Calculated properties

compound, symmetry, case, method, remark, result, experiment
CdI2-type silicon disulfide, -, P = 4.5 GPa, PET-OMAD-S+D3(BJ) (machine-learned potential), -, average volume per atom 15.5 Å³ per atom, SiS2 (I-42d) at ambient pressure: volume 21.34 Å³/atom (diffraction)
InGa2P2Sb, Imm2, -, GGA-PBEsol, -, average volume per atom 24.4 Å³ per atom, -
ordered Mg0.25Cd0.5Zn0.25Se, "P3m1, No. 156", -, DFT-LDA, -, conduction-band effective mass 0.08 m₀, -
BaVNiSb2, I-4m2, -, vdW-DF, -, theoretical Eg 0.00 eV, -
WRu3, "I4/mmm, No. 139", -, MACE-MPA-0 (machine-learned potential), -, enthalpy of formation 0.02 eV per atom, -
TaRhCo, "P63/mmc, No. 194", -, MACE-MPA-0 (machine-learned potential), -, average volume per atom 13.9 Å³ per atom, -
Cs3TaS2Se2, "Fmm2, No. 42", +1% (001) biaxial strain, r²SCAN, without LO-TO splitting, ω_max(Γ) 430 cm^-1, -
CsSeO4, "P-1, No. 2", -, GGA-PBEsol, -, conduction-band effective mass 1.31 m₀, -
ordered AgMg0.5Zn0.5As, "P-4m2, No. 115", -, GAM, -, lowest optical-branch frequency at the BZ center (negative for an imaginary mode) -43.44 cm^-1, -
monoclinic indium germanate, -, +0.5% (001) biaxial strain, r²SCAN, -, strain energy Es 0.390 meV atom⁻¹; avg. in-plane stress (+ = tension) 0.969 GPa, -
Co2NiAl, P4/mmm, at 6 GPa, WC, -, D(E) averaged from about 0.2 eV below to about 0.2 eV above EF 1.173 states/eV per atom; avg. Fermi velocity vF 1.927 10⁵ m/s; spin polarization near EF -70.89 %; max. atomic spin moment ms 1.333 μ_B, -
Zr3CoAu5Al3, "Imm2, No. 44", -, N12, -, D(E) averaged from about 0.4 eV below to about 0.4 eV above EF 0.377 states/eV per atom, -